First-principles data

Ga$_{4}$AlAs$_{3}$Sb$_{2}$ (R3m, No. 160) (-2.4% biaxial strain in the (10-10) plane) was studied in HSE, where its computed E$_{g}$ equals 0.38 eV.
Within B3PW91, In$_{3}$GaSe$_{3}$S (R3m, No. 160) (at 2 GPa) is found to have a computed E$_{g}$ of 1.50 eV.
Within HSE, CoAlO$_{3}$ (cobalt aluminum oxide) (R$\bar{3}$, No. 148) is found to have a computed minimum direct band gap of 4.459 eV.
Mg3MoP4 (Pmn21) was studied in r²SCAN, where its enthalpy of formation equals -0.39 eV/atom.
Pb$_{2}$CaSnTe$_{4}$ (lead calcium tin telluride) (P2/m, No. 10) was studied in PET-OMat-S (machine-learned potential) (remark: without LO-TO splitting), where its highest-frequency Γ mode without LO–TO splitting equals 157 cm^-1.
Within GGA-PBEsol, Li3SO4F (P-43m) (remark: doubtful) is found to have a direction-averaged hole mass m$_{h}$ (harmonic mean) of 4.657 m₀.
Within DFT-LDA, intermetallic Al$_{2}$PtPd (P4/mmm, No. 123) (on the lattice of Mg2PtPd) is found to have a density of states within about 0.2 eV of the Fermi energy of 0.405 states/eV per atom and an average Fermi velocity of 7.006 10⁵ m/s.
Within HSE, NaLiTa$_{2}$S$_{4}$ (sodium lithium tantalum sulfide) (P$\bar{3}$m1, No. 164) (-1.5% biaxial strain in the (0001) plane, other dimensions held) is found to have an average nearest-neighbour interatomic distance of 2.513 Å, a min. Na–1NN distance of 2.763 Å and a distance from Na to its farthest first-shell neighbor of 2.763 Å.
MgCN2 (P63/mmc) (+2.25% shear strain between [1-100] and [0001]) was studied in HISS, where its computed E$_{g}$ equals 5.64 eV.
CsRb2WO3F3 (R3) was studied in GGA-PBEsol, where its enthalpy of formation equals -2.57 eV/atom.
Within GGA-PBEsol, BaYAgSe$_{3}$ (barium yttrium silver selenide) (Cmcm, No. 63) is found to have a volume of 25.9 Å³/atom. As measured, BaYAgSe3 (Cmcm) has a volume of 26.36 Å³/atom (diffraction).
FeCu2In4 (I4/mmm) was studied in HSE (remark: not the ground state), where its volume equals 18.9 Å³/atom.